According to DFT-PBE, a neutral niobium-site vacancy (VNb) in β-niobium subnitride in P-31m (27 atoms/cell) has a DOS near EF (about ±0.4 eV) of 0.419 states/eV per atom.
Experimentally, bulk TaP (I41md) has a band gap of 0 eV (metallic, no gap). According to DFT-PBE, the (11-20) surface of TaP in P-6m2 (9.9 Å film) has a calculated band gap of 0.00 eV.
At the DFT-r2SCAN level, a neutral W-on-S antisite in 2H-WS2 in P63/mmc (24-atom cell) shows a net spin magnetic moment per cell of 2 Bohr magnetons and a largest atomic spin magnetic moment of 1.696 Bohr magnetons.
According to PET-MAD-S 1.6 (machine-learned potential), Al4CuRh in I422 has a formation enthalpy of -0.43 eV/atom.
According to DFT (LDA), Cl4MoO4W in Pm (remark: doubtful) has a directionally averaged hole effective mass (harmonic mean) of 1.777 m₀.
At the DFT-PBEsol level, a neutral barium-site vacancy (VBa) in Ba2O6TaZr in Fm-3m (40 atoms/cell) shows an average outward displacement of the defect's nearest neighbors of 0.074 Å and a maximum atomic displacement in the host lattice of 0.075 Å.
At the CHGNet 0.3.0 (machine-learned potential) level, Rh3Te4 in C2/m shows an average volume per atom of 22.6 A^3/atom.
At the HSE06@PBE level, the (11-20) face of magnesium germanium nitride in P3m1 (slab thickness = 8.1 Å) shows an ionization potential of 5.85 eV.